Calculated properties

SnGe2N4 (Imma), -2% biaxial strain in the (001) plane by r²SCAN+rVV10 (remark: doubtful) → hole effective mass (harmonic mean over directions) 1.121 m₀
hexagonal ordered Ni2Ge0.5Si0.5 (P-6m2) by GGA-PBE → average volume per atom 11.5 Å^3/atom
rhombohedral titanium oxide (Ti2O3) (R-3c) by GFN1-xTB (tight binding) → average volume per atom 9.5 Å^3/atom [measured: volume 10.53 Å³/atom (diffraction)]
Ge2C (P3m1) by GGA-PBEsol → lattice parameter a 3.232 Å, c-axis length 19.79 Å, crystallographic density Dx 5.833 g/cm^3, minimum distance from Ge to its nearest neighbors 1.980 Å